{"compound": "Ca2Fe3RuGe4", "space_group": "No. 1", "method": "r²SCAN", "shear modulus G [GPa]": 53, "tensile modulus [GPa]": 134}
{"compound": "MnWN2", "space_group": "No. 194", "method": "r²SCAN", "total magnetic moment per atom [μ_B/atom]": 0.0}
{"compound": "V3O4", "space_group": "I41md", "method": "r2SCAN+U", "density [g/cc]": 4.77, "energy above the convex hull of competing phases [meV atom⁻¹]": -9}
{"compound": "GaRuO4", "space_group": "No. 14", "method": "r²SCAN", "density [g/cc]": 6.29, "cohesive energy Ec [eV atom⁻¹]": 4.88}
{"compound": "NiFeGaO4", "space_group": "No. 74", "method": "r2SCAN+U", "B0 [GPa]": 204}
{"compound": "B2O3", "space_group": "I213", "method": "r²SCAN", "formation energy per atom [eV atom⁻¹]": -2.5, "experimental value": "B2O3 (amorphous): formation enthalpy -1254.5 kJ/mol (298 K)"}
{"compound": "Ti2VNi9", "space_group": "No. 187", "method": "r²SCAN", "formation energy per atom [eV atom⁻¹]": -0.4}
{"compound": "HfCoRhSn", "space_group": "No. 216", "method": "r²SCAN", "formation energy per atom [eV atom⁻¹]": -0.6}
{"compound": "MoMnRu6", "space_group": "No. 187", "method": "r²SCAN", "formation energy per atom [eV atom⁻¹]": 0.0}
{"compound": "SrGdMnRhO6", "space_group": "Pc", "method": "r2SCAN+U", "computed min. direct gap [eV]": 0.51}
{"compound": "Co4RhPt3", "space_group": "No. 25", "method": "r²SCAN", "density [g/cc]": 14.61, "energy above the convex hull of competing phases [meV atom⁻¹]": 7, "cohesive energy Ec [eV atom⁻¹]": 5.28, "total density of states (TDOS) at EF [per eV per atom]": 0.63}
{"compound": "VMo2MnB8", "space_group": "No. 160", "method": "r²SCAN", "B0 [GPa]": 273}
{"compound": "CoScVS4", "space_group": "No. 12", "method": "r2SCAN+rVV10", "formation energy per atom [eV atom⁻¹]": -1.3}
{"compound": "L10 MnIr", "space_group": "No. 123", "method": "r²SCAN", "reaction energy for releasing solid Mn [eV per Mn atom]": 0.91}
{"compound": "VBN2", "space_group": "No. 160", "method": "r²SCAN", "B0 [GPa]": 329}
{"compound": "CsNiO2", "space_group": "No. 122", "system": "double counting: following, bands: r2scan, kelvin: 600", "method": "r2SCAN+DMFT at 600 K", "magnetic-ion contribution to the states at the poorer edge of that gap [%]": 0.00}
{"compound": "CaRu2As2", "space_group": "No. 139", "method": "r²SCAN", "total magnetic moment per atom [μ_B/atom]": 0.0}
{"compound": "low-temperature phase MnBi", "space_group": "P63/mmc", "method": "r²SCAN", "mean atomic volume [Å³ per atom]": 24, "experimental value": "volume 24.50 Å³/atom (diffraction)"}
{"compound": "Cr6CN3", "space_group": "No. 146", "method": "GGA-PBEsol", "total magnetic moment per atom [μ_B/atom]": 0.0}
{"compound": "SrV3Si2", "space_group": "No. 10", "method": "r²SCAN", "total magnetic moment per atom [μ_B/atom]": 0.0}
{"compound": "Zn2GaO2(AsO4)", "space_group": "No. 63", "method": "r2SCAN+rVV10", "mean atomic volume [Å³ per atom]": 11}
{"compound": "RhRu2O6", "space_group": "No. 14", "method": "r²SCAN", "density [g/cc]": 7.08, "energy above the convex hull of competing phases [meV atom⁻¹]": 4, "cohesive energy Ec [eV atom⁻¹]": 5.03, "total density of states (TDOS) at EF [per eV per atom]": 0.34}
{"compound": "Ti5VCrBi", "space_group": "Amm2", "method": "r²SCAN", "density [g/cc]": 6.54, "energy above the convex hull of competing phases [meV atom⁻¹]": 70, "cohesive energy Ec [eV atom⁻¹]": 4.26, "total density of states (TDOS) at EF [per eV per atom]": 0.66}
{"compound": "AlSn2Bi", "space_group": "No. 31", "method": "r2SCAN+rVV10", "computed energy band gap [eV]": 0.0}